Simulation summary

[LDA (VWN)] PtAg2SrGe in I4mm: calculated E_g = 0.0 eV
[HSE06] Ca4PCl5 in C2/m, +2% uniaxial strain along [100]: calculated E_g = 2.8 eV
[HSE06] GaAl2N3 in Immm: calculated E_g = 4.1 eV; vs experiment: GaAl2N3 (alloy, P63mc): band gap 4.87 eV (film, optical transmittance and reflectance)
[HSE06] SnTiS4 in P2221: calculated E_g = 2.6 eV
[LAK] CoNi2Ge3 in P4/mmm: calculated E_g = 0.0 eV
[r²SCAN+D3(BJ)] 3R-WS2 in R3m, -1.6% uniaxial strain along [1-100]: calculated E_g = 1.2 eV; vs experiment: unstrained WS2 (3R, R3m): optical gap 2.07 eV
[PBEsol] gamma-TeO2, -1.2% uniaxial strain along [100]: calculated E_g = 2.9 eV; vs experiment: unstrained TeO2 (P41212): optical gap 3.5 eV
[HSE06] CoNb2 in I4/mcm: calculated E_g = 0.0 eV
[rev-vdW-DF2] PtAs2O2 in R-3m, at 3 GPa: calculated E_g = 0.0 eV
[PBEsol] CuSbS in Pmn21: calculated E_g = 0.0 eV
[N12-SX] Zn2SnSiO6 in R3, +3.6% biaxial strain in the (11-20) plane: calculated E_g = 3.6 eV
[HISS] Zn2Mg3Se5 in I-4m2, +1% uniaxial strain along [110]: calculated E_g = 3.4 eV
[r²SCAN+D3(BJ)-ATM+SOC] Zn3Be3Te4Se2 in P1: calculated E_g = 2.1 eV
[HSE06] beta-Ge3N4: calculated E_g = 3.7 eV
[HSE06+D3(BJ)] Ga2TeS in R3m, at 1 GPa: calculated E_g = 1.2 eV
[HSE06] Cr2Mn in Cmcm, +1.6% biaxial strain in the (010) plane, other dimensions held: calculated E_g = 0.0 eV
[DD-PBE0] Sn2CaSrS4 in P2/m: calculated E_g = 1.9 eV
[PBEsol] Cu3Ag2Ta in P4mm: calculated E_g = 0.0 eV
[mTASK] NaBiTe2 in R3m: calculated E_g = 1.9 eV
[HSE06] Pd3Ni3Na4 in Cm: calculated E_g = 0.0 eV
[HSE06] CsScGeBr6 in P312: calculated E_g = 3.9 eV
[HSE06] Sr2LiO6I in R-3: calculated E_g = 4.5 eV
[r²SCAN0] Sr3CaS4 in Cmmm: calculated E_g = 4.4 eV
[PBEsol] Pt6MoTa in P-6m2: calculated E_g = 0.0 eV
[HSE06] Bi2TaHf3P2 in P3m1: calculated E_g = 0.0 eV
[HSE06] Bi2Zn2RbCs in P-3m1: calculated E_g = 0.0 eV
[optB88-vdW+U] Cd2SiO4 in I-42d: calculated E_g = 1.7 eV
[PBEsol] Ni2MgCa2 in Immm: calculated E_g = 0.0 eV
[HSE06] LuPO4 in P4/nbm: calculated E_g = 6.3 eV; vs experiment: LuPO4 (I41/amd): optical gap 8.6 eV (host exciton creation energy)
[HSE06] chalcopyrite CdGeAs2 in I-42d: calculated E_g = 0.4 eV; vs experiment: band gap 0.53 eV
[HISS] SnGe in P-6m2: calculated E_g = 0.3 eV
[LDA] TaPb2ScO6 in Amm2: calculated E_g = 2.8 eV